First-principles data

crystal, space group, system, expt., theory, remark, result
monoclinic ordered Ba0.5Sr0.5Si2, No. 10, -, -, DFT (PBE), doubtful: it includes the strain energy of another functional's geometry, ΔH_f -0.34 eV atom⁻¹
tetragonal SnCuO2, No. 99, +1.5% uniaxial deformation along [001], -, PBE+D3(BJ), -, atomic volume 15.3 Å3/atom
La3ScAl2O9, Cmmm, -, -, DFT (PBEsol), -, electron band mass 0.55 m_0
tetragonal TiNbSr2O6, No. 123, -, -, DFT (PBEsol), -, density of electronic states g(E) within roughly 0.2 eV on either side of the Fermi level 0.191 states/eV per atom
tetragonal Co6TiTa, No. 123, -, -, DFT (PBE), doubtful, total magnetic moment per atom 0.54 μ_B/atom
MoNbSe4, P-6m2, -, -, GFN1-xTB (tight binding), -, density of electronic states g(E) within roughly 0.2 eV on either side of the Fermi level 0.805 states/eV per atom
cinnabar-type CdTe, P3221, -, CdTe (F-43m): volume 34.01 Å³/atom (diffraction), PBE+D4, -, atomic volume 30.4 Å3/atom
tetragonal TiCoRuSi6, No. 107, -, -, PET-OMat-S (machine-learned potential), -, modulus of rigidity (Hill average) 65.16 GPa; VRH Young's modulus 169.8 GPa; elastic tensor component C11 169.1 GPa; elastic tensor component C12 126.1 GPa; elastic tensor component C13 116.4 GPa; elastic tensor component C33 257.5 GPa
AlB2-type ScB2, -, -, -, optB86b-vdW, -, density of electronic states g(E) within roughly 0.2 eV on either side of the Fermi level 0.309 states/eV per atom; mean Fermi velocity ⟨v_F⟩ 5.953 10⁵ m/s
tetragonal SnHf3S8, No. 115, -, -, SevenNet-l3i5 (machine-learned potential), -, ΔH_f -1.04 eV atom⁻¹
Ba2SrHf3O9, P-3m1, -, -, DFT (PBE), -, ρ 7.892 g/cm^3; avg. NN distance r_NN 2.260 Å; unit cell dimension a 5.914 Å; unit-cell edge length c 7.238 Å; average Hf-site bond length (3 nearest neighbors) 2.089 Å
PtNiCu2, C2/m, at 3 GPa, -, PET-OMat-S (machine-learned potential), -, atomic volume 12.4 Å3/atom
hexagonal WSbI, No. 187, cell parameters taken from WAsI, -, rev-vdW-DF2, -, avg. NN distance r_NN 2.733 Å; average Sb-site bond length (3 nearest neighbors) 2.707 Å
monoclinic ordered In0.5Ga0.25Al0.25As, No. 8, -, -, r2SCAN meta-GGA, -, atomic volume 25.5 Å3/atom
Co2NiSn2S2, C2/m, -1.5% biaxial strain in the (001) plane, -, MACE-MPA-0 (machine-learned potential), -, energy relative to the unstrained structure 4.295 meV per atom; average in-plane stress (tensile positive) -3.008 GPa
spinel Al2HgS4, -, -, -, HSE06 hybrid DFT, -, calculated E_g^dir 2.435 eV
NaZnP, P4/nmm, -, -, HSEsol, -, calculated E_g^dir 1.746 eV
SiGe, I-4m2, -, -, PW91, -, atomic volume 17.4 Å3/atom
orthorhombic CaCO3, No. 62, -0.8% biaxial strain parallel to (001), -, PET-OMat-S (machine-learned potential), -, energy relative to the unstrained structure 0.446 meV per atom; average in-plane stress (tensile positive) -0.694 GPa
3C-GeC, -, -, -, HSE06@PBE, -, calculated E_g 2.41 eV
hexagonal MoRuCN, No. 187, at 4 GPa, -, DFT (PBEsol), -, atomic volume 9.8 Å3/atom
tetragonal TiPbSr2O6, No. 123, -, -, SevenNet-l3i5 (machine-learned potential), -, atomic volume 13.9 Å3/atom
monoclinic ordered NiSi0.25Ge0.75, No. 6, -, -, r2SCAN meta-GGA, -, density of electronic states g(E) within roughly 0.2 eV on either side of the Fermi level 0.253 states/eV per atom
tetragonal ordered Sn0.5Ge0.25Si0.25, No. 115, -1% uniaxial deformation along [110], -, PET-OMAD-S (machine-learned potential), -, atomic volume 27.6 Å3/atom
tetragonal Pb2CGe, No. 115, -, -, DFT (PBEsol), -, density of electronic states g(E) within roughly 0.2 eV on either side of the Fermi level 0.316 states/eV per atom
tetragonal Ga2InP3, No. 119, cell parameters taken from InGa2As3, -, DFT (PBEsol), -, modulus of rigidity (Hill average) 39.09 GPa; VRH Young's modulus 90.05 GPa; elastic tensor component C11 99.58 GPa; elastic tensor component C12 5.18 GPa; elastic tensor component C13 23.61 GPa
Cs2AgBiBr6, Fm-3m, "-2.25% uniaxial strain along [111], other dimensions held", -, DFT (PBEsol), -, static dielectric constant ε_0 14.2
orthorhombic ordered Sn0.25Ge0.5Si0.25O2, No. 44, -, -, MACE-MPA-0 (machine-learned potential), -, atomic volume 10.0 Å3/atom
monoclinic ordered In0.125Ga0.75Al0.125N, No. 8, -1.5% uniaxial deformation along [100], -, DFT (PBEsol), -, electron band mass 0.17 m_0
rhombohedral ordered GeS0.5Se0.5, No. 166, -, -, DFT (PBEsol), -, elastic tensor component C44 72.88 GPa; isotropic Poisson ratio (VRH) 0.203; v_L (polycrystal) 5.098 km/s; transverse acoustic velocity v_T in polycrystalline form 3.114 km/s; Θ_D (elastic) 375.7 K
tetragonal NbTiN2, No. 123, -1% uniaxial deformation along [110], -, rev-vdW-DF2, -, atomic volume 10.2 Å3/atom
SnSi2CGe2, Imm2, +1.2% biaxial strain in the (100) plane, -, DFT (PBE), -, maximum first-shell bond length around tin 2.309 Å; perpendicular strain ε_⊥ along the (100) normal -0.499 %